Computed values

Formula	Symmetry	System	Method	Theoretical energy band gap [eV]	lab value
β-NaFeO2-type ZnGeN₂	-	-	HSE06	3.43	band gap = 3.2 eV (powder, diffuse reflectance at room temperature)
rhombohedral La₂WO₆	R3̄	(112̄0) facet, t_film = 12.8 Å	r²SCAN	3.29	-
AgCrSeTe	R3m	-	PBEsol	0.00	-
monoclinic TaMo₃Se₈	Cm	ultrathin sheet, 1L	rVV10	0.00	-